| crystal | symmetry | system | theory | result | observed |
|---|---|---|---|---|---|
| hexagonal Ni3Ag2Bi | P-6m2 | at the lattice parameters of Ni3In2Bi | r²SCAN | density of states within about 0.2 eV of the Fermi level 0.814 states/eV per atom | - |
| c-BP | - | - | r²SCAN | volume 12 Å³ per atom | volume = 11.77 Å³/atom (diffraction) |
| monoclinic ordered Ga0.5Al0.5As0.5P0.25Sb0.25 | P2 | - | vdW-DF3-opt2 | mean electron effective mass 0.08 electron masses | - |
| trigonal TaPt2S3Se3 | P3m1 | - | rVV10 | elastic constant C33 38.24 GPa; elastic constant C44 17.01 GPa; Poisson's ratio (Hill average) 0.261 | - |